Computed values

crystal & symmetry & system & measured & functional & result \\
\hline
AlBeCuSiPN5 & C2221, No. 20 & - & - & DFT-r2SCAN & net magnetization 0.0 Bohr magnetons per atom \\
NiCoSi & P63/mmc, No. 194 & neutral vacancy on the nickel sublattice (V_Ni) & - & DFT-r2SCAN & net moment change per monovacancy (ΔM_vac) 0.08 Bohr magnetons \\
Cu12Si (321) & Im-3, No. 204 & - & - & DFT-r2SCAN & WF 4.6 eV \\
WAs2O7 & P213, No. 198 & - & - & r2SCAN+U & shear modulus μ 25 GPa; Young's modulus of elasticity 66 GPa \\
Au4Mg2Eu & I4/mmm, No. 139 & - & - & DFT-r2SCAN & volume per atom 20 Å³ per atom \\
FeMn4BaGe3 & P4/mmm, No. 123 & - & - & DFT-r2SCAN & surface energy for the energetically favored orientation and termination 0.71 J m⁻² \\
RuSrO3 & C2/m, No. 12 & - & RuSrO3 (Pnma): volume 12.08 Å³/atom (diffraction) & DFT-r2SCAN & volume per atom 13 Å³ per atom \\
Ni3P (110) & Pnma, No. 62 & treated as non-magnetic & - & r2SCAN+rVV10 & WF 5.0 eV \\
Ni33O32 & P-42m, No. 111 & - & - & DFT-r2SCAN & net magnetization 0.0 Bohr magnetons per atom \\
Ta3SbO9 & Pnma, No. 62 & - & - & DFT-HSE06 & calculated direct band gap 3.41 eV; calculated band gap with SOC 3.39 eV \\
Pt3Sb2 & Ibam, No. 72 & - & - & DFT-r2SCAN & net magnetization 0.0 Bohr magnetons per atom \\
BaZnO2 & P3121 & (11-22) surface & - & DFT-PBEsol & surface formation energy 0.9 J m⁻² \\
Rb2InI3F2 & P4/mmm & - & - & r2SCAN+rVV10 & crystallographic density D_x 4.53 g/cc; energy above the lowest-energy combination of other phases 54 meV/atom; atomization energy per atom 3.16 eV/atom \\
RhKSe2 & R-3m, No. 166 & - & - & r2SCAN+rVV10 & net magnetization 0.0 Bohr magnetons per atom \\
Pd3BaO4 & Pm-3n, No. 223 & - & - & DFT-r2SCAN & volume per atom 13 Å³ per atom \\
PrNiGa & Pnma & - & - & DFT-r2SCAN & shear modulus μ 30 GPa; Young's modulus of elasticity 81 GPa \\